We ran LDA on a (112̄0)-oriented surface of trigonal strontium magnesium nitride SrMg₂N₂ (No. 164) (thickness t = 3.6 Å) and found that its ionization energy is 3.41 eV.
When the (0001) surface of Lu (P63/mmc) (21.9 Å film) is calculated with PBE+D3(BJ), the density of states within about 0.2 eV of the Fermi energy is 2.047 states/eV per atom.
When rhombohedral gallium germanide Ga₃Ge₂ (No. 166) is calculated with PET-OMAD-S (machine-learned potential), the mean atomic volume is 18.1 Å³/atom.
We ran rev-vdW-DF2 on the (11-20) surface of CdZn4Se5 (R3m) (4.1 Å film) and found that its ionization energy is 5.97 eV.
We ran r2SCAN+rVV10 on a W dopant on a Hf site (WHf) in tetragonal HfH₂ (substitution level 1/16) and found that its density of states within about 0.4 eV of the Fermi energy is 0.241 states/eV per atom.
When a (110)-oriented surface of chalcopyrite CuInS₂ (thickness t = 3.9 Å) is calculated with PBEsol+D3, the conduction band minimum below the vacuum level is 4.13 eV. Measurements on CuInS2 (chalcopyrite, I-42d) find an electron affinity of 4.04 eV.
When a (10-10) film of InP (about 10 Å thick) is calculated with RPBE, the density of states within about 0.2 eV of the Fermi energy is 0.488 states/eV per atom.
When zinc-blende GaAs (F-43m) is calculated with PBEsol, the longitudinal wave speed c_L in a polycrystal is 4.896 km/s, the polycrystalline shear wave velocity is 2.849 km/s and the Debye temperature Θ_D from the average sound velocity is 332.5 K. When it is measured, the longitudinal speed of sound is 5.15 km/s (acoustic velocity for backward Brillouin scattering), the transverse speed of sound is 3.35 km/s (300 K) and the Debye temperature is 360 K (zinc blende, calorimetric).
We ran PET-OMat-S (machine-learned potential) on a (110)-oriented surface of cubic FeAl intermetallic (No. 221) (thickness t = 10.1 Å) and found that its surface energy σ is 1.86 J m-2.
We ran PBE on a Co dopant on a Fe site (CoFe) in α-BiFeO₃ (substitution level 1/6) and found that its cell parameter a is 5.608 angstrom, its c-axis length is 13.96 angstrom, its ⟨d_NN⟩ (dopant site, 6-fold coordination) is 2.058 angstrom and its relative change in mean atomic volume is -0.738 %.
We ran PBEsol on a Nb dopant on a Hf site (NbHf) in tetragonal hafnium titanium zirconium oxide HfTiZr₂O₈ (No. 121) (substitution level 1/5) and found that its theoretical width of the largest electronic gap close to E_F is 2.904 eV and its theoretical energy gap between occupied and unoccupied states is 0.456 eV.
We ran PBE+D3(BJ) on a Ta dopant on a Mo site (TaMo) in hexagonal niobium molybdenum sulfide NbMoS₄ (No. 187) (substitution level 1/4) and found that its energy of substitution is -0.56 eV.
We ran r2SCAN+D3(BJ) on monoclinic Mo4 S4 Se3 Te1 (No. 6) and found that its formation enthalpy is -0.83 eV/atom.
When a (001)-oriented surface of tetragonal LaNbO₄ (thickness t = 5.7 Å) is calculated with PBE0@PBE, the ionization energy is 8.32 eV.
We ran r2SCAN on a sheet of alpha-GeSe (Pnma) (2 layers) and found that its ionization energy is 4.69 eV. Experiment gives GeSe (orthorhombic (GeS-type, Pnma)) an ionisation energy of 5.47 eV (photoemission).
When the (001) surface of CuSe2 (Pa-3) (6.1 Å film) is calculated with LDA (remark: doubtful: it includes the strain energy of another functional's geometry), the surface energy σ is 0.39 J m-2.
We ran PBE on a (112̄0) slab of AlCu intermetallic (≈10-Å-thick layer) and found that its WF is 4.03 eV.
When a two-dimensional structure of Janus SnSSe (1-layer slab) is calculated with revTPSS (remark: doubtful), the conduction band minimum below the vacuum level is 5.07 eV.
We ran PBEsol on cubic CsPbBr3 (Pm-3m) and found that its mean atomic volume is 40.4 Å³/atom. Experimentally, CsPbBr3 (Pm-3m) has a volume of 40.45 Å³/atom (diffraction).
When a S dopant on a Cl site (SCl) (6-fold site) in tetragonal magnesium silver chloride MgAg₆Cl₈ (No. 139) (substitution level 1/16) is calculated with PBEsol, the cell parameter a is 7.708 angstrom, the c-axis length is 10.78 angstrom, the ⟨d_NN⟩ (dopant site, 6-fold coordination) is 2.496 angstrom and the relative change in mean atomic volume is 0.260 %.
We ran HSE03 on orthorhombic Ge1 O12 Si4 Zr1 (No. 21) and found that its theoretical VBM–CBM gap is 6.16 eV.
We ran PET-OMat-S (machine-learned potential) on rhombohedral Ag2 Bi2 S3 Se1 (No. 166) and found that its formation enthalpy is -0.23 eV/atom.
When a (010)-oriented surface of monoclinic lanthanum yttrium oxide LaYO₃ (No. 11) (thickness t = 7.5 Å) is calculated with PBE0@PBE, the conduction band minimum below the vacuum level is 0.79 eV.
We ran PBEsol on a (001)-oriented surface of monoclinic silver phosphide AgP₂ (No. 14) (thickness t = 14.2 Å) and found that its surface energy σ is 1.10 J m-2.
We ran vdW-DF2 on a two-dimensional structure of orthorhombic Mo1 S3 Te1 W1 (No. 31) (1-layer slab) (remark: doubtful) and found that its conduction band minimum below the vacuum level is 4.62 eV.
We ran HSE03 on the (110) surface of HfZrO4 (I41/a) (3.6 Å film) and found that its theoretical minimum vertical band gap is 5.068 eV.
When a Cu dopant on a Zn site (CuZn) (site 5 of 5) in monoclinic magnesium zinc oxide MgZn₅O₆ (No. 8) (substitution level 1/15) is calculated with r2SCAN, the energy of substitution is 2.60 eV.
When Zr2Sn2S3Se5 (P1) is calculated with HSEsol, the theoretical width of the largest electronic gap close to E_F is 0.934 eV and the theoretical energy gap between occupied and unoccupied states is 0.934 eV.
When a (010)-oriented surface of orthorhombic As2 B3 Sb1 (No. 44) (thickness t = 20.9 Å) is calculated with HSEsol, the theoretical minimum vertical band gap is 1.736 eV.
We ran PBE+D3(BJ) on a two-dimensional structure of rhombohedral In1 Sb1 Se1 Te2 (No. 160) (2 monolayers) (remark: doubtful) and found that its conduction band minimum below the vacuum level is 5.15 eV.
We ran PBEsol on monoclinic Ge1 Sb2 Se2 Sn1 Te3 (No. 8) and found that its min. internuclear distance is 2.610 angstrom.
When monoclinic niobium tungsten sulfide NbWS₄ (No. 12) is calculated with r2SCAN+rVV10, the formation enthalpy is -1.12 eV/atom.